Crystal	Symmetry	System	Functional	Remark	Result	measured
Cu5Co6Ga	Cmmm	-	vdW-DF-cx	doubtful: it includes the strain energy of another functional's geometry	formation energy 0.12 eV atom⁻¹	-
β-molybdenum digermanide	I4/mmm, No. 139	biaxial ε∥ = -1.2%, (100) plane	PET-OMat-S (machine-learned potential)	-	atomic volume 15.1 Å3/atom	unstrained MoGe2 (Pnma): volume 15.65 Å³/atom (diffraction)
tetragonal C2Ge2HfSi3	P-4m2, No. 115	-	MS2	-	mean density of states in a window of roughly ±0.2 eV centred on EF 0.318 states/eV per atom	-
cubic Fe13Ge3	Pm-3m, No. 221	under uniaxial strain of -1.5% in the [111] direction	GGA-PBEsol	-	mean density of states in a window of roughly ±0.4 eV centred on EF 0.980 states/eV per atom; spin polarisation of the electronic states near the Fermi level 1.97 %; maximum local spin moment 2.463 Bohr magnetons; σ (uniaxial, tension positive) -5.642 GPa	-
tetragonal copper(I) perrhenate	I41cd, No. 110	-	HSE06	-	theoretical band-gap energy 2.99 eV	-
zincblende magnesium selenide	-	shear strain of +2.25% between the [001] and [110] directions	GLLB-SC	-	theoretical lowest direct bandgap 4.871 eV	unstrained MgSe (zinc blende, F-43m): band gap 4.05 eV (300 K)
triclinic C8H10N2O6	P1, No. 1	-	GW (G0W0@HSE06)	-	theoretical lowest direct bandgap 6.679 eV	-
face-centered cubic palladium	-	biaxial ε∥ = -0.75%, (111) plane	MEAM (force field)	-	atomic volume 14.6 Å3/atom	unstrained Pd (Fm-3m): volume 14.71 Å³/atom (diffraction)
orthorhombic AlCa2Pt2	Immm, No. 71	-	GGA-PBEsol	-	formation energy -0.94 eV atom⁻¹	-
tetragonal AlAs2GaNi10	I4/mmm, No. 139	-	GGA-PBEsol	-	formation energy -0.36 eV atom⁻¹	-
tetragonal Cs2F2I4Re	I4/mmm, No. 139	-	BEEF-vdW	-	effective mass of electrons 1.22 mₑ	-
IrCuAl2	Cmme	-	HSE06	-	theoretical band-gap energy 0.00 eV	-